DFT results

Task: estimate the DFT (r2SCAN) result for B in bcc Mo (lattice diffusion) (remark: this method missed its lab check).
Answer: migration barrier of the interstitial B 1.28 eV

Task: estimate the RPBE ΔSCF on r2SCAN+rVV10 geometries result for a C atom (bonded to 3 H and N; one of 6 alike) of intact adsorbed SiH(NMe2)3 on clean (100) surface of TiN (coverage 0.86 per nm²) (remark: not checked against measurements; the hole is probably overscreened in this small cell).
Answer: core-level C 1s binding-energy shift (relative to C bonded to 3 H and N in gaseous SiH(NMe2)3, after adding the adsorbate-free surface's work function) -1.88 eV

Task: estimate the rev-vdW-DF2//r2SCAN+rVV10 result for the reaction HfH3* + F* → Hf vacancy + HfH3F(g) at a top Hf atom (originally bonded to 5 F and 1 O) on amorphous HfO₂ with 6.7×10¹⁴ F atoms/cm² (1.19 nm² cell) (remark: not checked against measurements; one patch of a glass that a learned potential made; the surface is metastable, as it has a lower form).
Answer: desorption energy of the etch product 4.26 eV

Q: What does DFT (r2SCAN) give for an O atom (bonded to 1 In and 3 Zn; 2.49 Å from the defect) at an O vacancy holding one H (charge -1; as H on metal; the missing O was bonded to 1 In and 3 Zn; nearest metals In at 1.9 Å, Zn at 1.9 Å, Zn at 2.3 Å, Zn at 2.4 Å and Zn at 3.6 Å) in amorphous indium zinc oxide with an atomic In:Zn ratio of 1:2 (remark: not checked against measurements; a learned potential made the glass; it may ionize in a larger cell; metals trap two of the electrons, and in HSE06 such forms are almost never as stable as charge +1; without the cell's charged background, about 0.2 eV higher per unit of positive charge; with the core hole its sign may differ)?
A: The initial-state O 1s binding-energy shift (relative to its element's mean in the defect-free film) is 0.30 eV and the initial-state O 1s binding-energy shift (relative to the same atom without the defect) is 0.23 eV.

Task: estimate the DFT (r2SCAN) result for ZrLa₃Sb₅ (space group P6₃/mcm) (remark: without dispersion, so weakly bound layers or chains may lie too far apart).
Answer: lattice constant a 9.674 Å and lattice constant c 6.426 Å
Experimentally, ZrLa3Sb5 (P63/mcm) has a = 9.574, c = 6.349 Å (single crystal, 213 K, single-crystal X-ray diffraction at -60 degC).

Task: estimate the PBE0-D3(BJ)//ωB97X-D3(BJ) result for gas-phase dissociative attachment (e + MoCl₂(CO) → CO + MoCl₂⁻) (remark: not checked against measurements; a ground state's spin is unsure).
Answer: thermochemical threshold energy at 0 K -1.17 eV

Task: estimate the CCSD(T)//ωB97X-D3(BJ) result for the gas-phase dissociative electron attachment e⁻ + HfMe(OMe) → HfMe⁻ + OCH3 (remark: not checked against measurements).
Answer: thermochemical threshold energy at 0 K 5.17 eV

Q: What does rev-vdW-DF2 give for CH₃CCHCCH₂/CoSi₂(110) with mixed Co/Si termination?
A: The net Bader charge on the adsorbate is -2.02 e, the work function change on adsorption (one adsorbate per 1.21 nm²) is -0.58 eV and the highest harmonic wavenumber of the adsorbate is 3002 cm-1.

Task: estimate the r2SCAN+rVV10 result for an isolated slab with 6 metal-atom layers built from bulk ferroelectric Pca21 Hf₀.₅Zr₀.₅O₂ in the (001) orientation (polar axis c, Hf and Zr in alternate planes, with 4 H2O taken up on each face per 26 Å² cell, faces named by its polarization as cut) (remark: not checked against measurements; the film left that phase as it relaxed, and what it became depends on the search).
Answer: mean bond length of O bound to 3 cations (at the polarization's positive face) 2.08 Å, mean Bader charge of O bound to 3 cations (at the polarization's positive face) -1.30 e, mean bond length of OH bound to 2 cations (at the polarization's positive face) 2.18 Å, mean Bader charge of OH bound to 2 cations (at the polarization's positive face) -0.69 e and mean Bader charge of H2O bound to no cations (at the polarization's positive face) -0.01 e

Q: What does RPBE//r2SCAN+rVV10 give for the ligand transfer F* + SiHCl(CH3)2 → H* + SiFCl(CH3)2, which hands H to a top Al atom (originally bonded to 3 O and 3 F) on fluorinated α-Al2O3(0001), with 15.3 F per nm² (1.37 nm² cell) (remark: r2SCAN+rVV10 missed its lab check on barriers)?
A: The activation barrier (from the adsorbed state) is 3.53 eV, the transition-state energy (relative to the separated reactants) is 3.70 eV, the reverse barrier (from the adsorbed products) is 3.09 eV and the overall barrier (largest rise from any state to a later one, desorption included) is 3.70 eV.

Q: What does r2SCAN+rVV10 give for a hexagonal wurtzite AlN(0001) slab between the O-terminated (101) surfaces of two IrO₂ electrodes shorted together (8 cation planes thick, rutile IrO2 strained to fit the film, single domain, polarized from bottom to top, with one N moved from the film's outermost layer into the electrode at the top interface, one per 50 Å², neutral cell, planes counted from the interface that the polarization points away from) (remark: not checked against measurements; an electrode reconstructed; the vacancy moved or changed its form; the defect is spread over several sites)?
A: The mean cation Bader charge in cation plane 1 is 2.42 e, the mean cation Bader charge in cation plane 2 is 2.40 e, the mean cation Bader charge in cation plane 3 is 2.40 e, the mean cation Bader charge in cation plane 4 is 2.40 e, the mean cation Bader charge in cation plane 5 is 2.40 e and the mean cation Bader charge in cation plane 6 is 2.40 e.

Q: What does r2SCAN+rVV10 give for a hexagonal wurtzite Zn₀.₆₇Mg₀.₃₃O(0001) slab between the Nb-terminated (111) surfaces of two NbN electrodes shorted together (8 cation planes thick, ordered alloy with zigzag chains of the rarer cation, rock-salt NbN strained to fit the film, single domain) (remark: not checked against measurements; an interface reacted; carriers spilled into the film in r2SCAN+rVV10, so barriers and fields reflect a pinned band edge, not the interface)?
A: The out-of-plane polarization in the film's middle as a share of the bulk's is 96 %.

Task: estimate the PBEsol + Landauer transport result for the (210) twin–matrix interface in NiSi (structure type MnP) (remark: the same calculation in r2SCAN missed its lab check on pure metals' clean boundaries).
Answer: specific resistance 1.17 fΩ m², mean electron reflection probability 42.2 % and Landauer conductance per area 0.3592 ×10¹⁵ S/m²

Task: estimate the RPBE at r2SCAN's lattice result for the C–O complex (C_Si–Oᵢ) in quartz (silica) (space group P3₂21) (charge 0, C1 symmetry, local vibrational mode: the 2nd highest of 5, in a phonon gap) (remark: its lab check passed, but had no case like this).
Answer: harmonic wavenumber 979 cm-1

Task: estimate the r2SCAN-D4//ωB97X-D3(BJ) result for the gas-phase dissociative electron attachment e⁻ + 2-C5F8 → CF3CFCCCF3⁻ + F (parent molecule: octafluoro-2-pentyne) (remark: not checked against measurements).
Answer: thermochemical threshold energy at 0 K 1.44 eV

Q: What does DFT-PBEsol give for CoLuGe₂ (space group Cmcm) (r2SCAN structure, axes a < c < b)?
A: The product ρλ of resistivity and mean free path (constant mean free path, along a) is 11.0 ×10⁻¹⁶ Ω m², the product ρλ of resistivity and mean free path (constant mean free path, along b) is 35.4 ×10⁻¹⁶ Ω m², the product ρλ of resistivity and mean free path (constant mean free path, along c) is 8.61 ×10⁻¹⁶ Ω m² and the product ρλ of resistivity and mean free path (constant mean free path, from the conductivity's mean over directions) is 12.7 ×10⁻¹⁶ Ω m².